DFT results

[GGA-PBEsol] Ag2AlGaO4 (P-6m2), 2 + 2 superlattice: CBM effective mass = 0.45 m0
[r²SCAN] ClCuINa (P3m1): CBM effective mass = 0.26 m0
[mBJ] Ca2S3Se3Sn4 (P2/m), 1/1 SL: CBM effective mass = 0.28 m0
[HSE] Li2Lu2Pd2SiGe (P3m1), 3 + 3 superlattice: CBM effective mass = 0.30 m0
[GGA-PBEsol] 3C-SiC (F-43m): CBM effective mass = 0.29 m0 [experiment: electron mass = 0.31 m_e (zincblende)]
[optB86b-vdW] Sc2SeSF2 (P4mm), 1 + 1 superlattice: CBM effective mass = 0.49 m0
[r²SCAN] hexagonal Lu2O3: CBM effective mass = 0.42 m0
[HSE] wurtzite ZnS (P63mc): CBM effective mass = 0.20 m0 [experiment: electron mass = 0.28 m_e (experimental value quoted from Madelung's 1992 compilation)]
[GGA-PBEsol] BaLiAs (Cmcm): CBM effective mass = 0.18 m0
[r²SCAN] Cu3K2P2Rb (R-3m) (remark: doubtful): CBM effective mass = 0.41 m0
[GGA-PBEsol] AsCaH (R3m) (remark: doubtful: the gap is so narrow that the bands may be inverted): CBM effective mass = 0.32 m0
[r²SCAN] BLiS2 (I-42d): CBM effective mass = 0.42 m0